Computed values

Formula, Space group, System, measured, Functional, Remark, Result
Pb3SSe2, P-3m1, "(11-20) surface, 6.5 Å film", -, PBEsol, doubtful: it includes the strain energy of another functional's geometry, surface energy σ 0.68 J/m^2
Co-Pd compound CoPd, -, "(100) surface slab, roughly 8 Å in thickness, a {110} face of the cubic parent, outermost palladium substituted with iridium", -, r2SCAN, -, "near-Fermi-level density of states (DOS, window half-width ≈ 0.2 eV) 0.830 states/eV per atom; degree of spin polarisation around E_F -65.90 %; largest on-site spin moment 2.203 Bohr magnetons"
GeBi2Te4, I-4m2, -, GeBi2Te4 (R-3m): volume = 29.61 Å³/atom (diffraction), PET-OMAD-S (machine-learned potential), -, average volume per atom 32.3 Å3/atom
tetragonal tungsten silicide(110) surface, -, 13.6 Å thin film, "WSi2 (hexagonal, P6222): band gap = 0.4 eV (film, thermal gap from intrinsic region above 800 K, metastable phase, sheet resistivity vs temperature)", r2SCAN, -, theoretical bandgap 0.00 eV
rutile-type silicon(IV) oxide(100) surface, -, 8.4 Å thin film, SiO2 (amorphous): ionisation energy = 9.4 eV, WC, -, ionization energy 8.53 eV
Ge2Si, P3m1, "Al at the Si position (AlSi) (site 1 of 2), biaxial ε_∥ = +4.5% in (0001) ({111} in cubic indices), 1/8 substitution", -, SevenNet-l3i5 (machine-learned potential), -, substitution energy -0.09 eV
SrMgC2O6, Pmc21, -, -, TPSS, -, average electron effective mass 2.01 m₀
face-centered cubic elemental lithium(001) surface, -, 15.1 Å thin film, -, revPBE, -, "near-Fermi-level density of states (DOS, window half-width ≈ 0.2 eV) 0.516 states/eV per atom"
CoAl, Pmmn, -, -, MACE-MPA-0 (machine-learned potential), -, average volume per atom 12.3 Å3/atom
NiPdSi2 (nickel palladium silicide), Pmn21, "(100) surface plane, 6.8 Å thin film", -, AM05, -, electron work function 4.51 eV
TiTaC2, R-3m, "neutral C vacancy (next to 6 Ta), 32-atom cell, from the pure elements", -, PBEsol, -, E_f 0.62 eV
ordered AgTa0.5Nb0.5O3, R-3, "neutral Ta on the Nb site (TaNb), 40-atom supercell, referenced to the pure elements", -, PBEsol, -, E_f -0.61 eV